Computed values

Ta2W3Mo2 (space group R-3m, No. 166), (0001) in-plane biaxial strain of +2%, no out-of-plane cell relaxation by PBEsol => DOS near E_F (about ±0.2 eV) 0.422 states/eV per atom, ΔE vs. the undeformed cell 24.06 meV atom⁻¹, mean in-plane normal stress in the tension-positive convention 11.48 GPa
CoAlNO (space group Pmc2_1, No. 26) by MACE-MPA-0 (machine-learned potential) (remark: not the ground state; without LO-TO splitting) => top zone-centre optical mode 631 cm^-1
α-CF4, at 2 GPa by r²SCAN+D4 => calculated direct band gap 10.95 eV
Hf3C2 (space group P4/mbm, No. 127), in the Hf3B2 lattice by r2SCAN => mean nearest-neighbour distance 2.375 Å, avg. 1NN shell distance (C site) 2.365 Å
Co3Ni3GeSi5 (space group Pmm2, No. 25), (001) in-plane biaxial strain of -1.5% by LDA => magnetic moment 0.08 μ_B/atom
Cu4In3Sn3Sb2 (space group R3m, No. 160) by MS1 => calculated bandgap energy 0.00 eV
Sb (space group Pm-3m) by r2SCAN => volume per atom 29.6 Å3/atom; vs measured: volume = 31.55 Å³/atom (diffraction)
RePd5 (space group Cmmm, No. 65) by RPA@r²SCAN => formation energy per atom 0.08 eV/atom
Y2Zr2BiSb (space group Cmcm, No. 63) by optB88-vdW => DOS near E_F (about ±0.4 eV) 0.949 states/eV per atom
pseudowollastonite-type SrSiO3, +1.2% uniaxial deformation along [010] by r²SCAN+D3(BJ) => calculated direct band gap 5.338 eV
YAlO2S (space group P4mm, No. 99) by SevenNet-l3i5 (machine-learned potential) => Voigt–Reuss–Hill shear modulus 65.53 GPa, VRH Young's modulus 164.9 GPa, elastic stiffness constant C11 229.4 GPa, elastic stiffness constant C12 97.96 GPa, elastic stiffness constant C13 58.52 GPa, elastic stiffness constant C33 162.6 GPa
CrNi2Al (space group Fm-3m, No. 225) by PBEsol => volume per atom 11.7 Å3/atom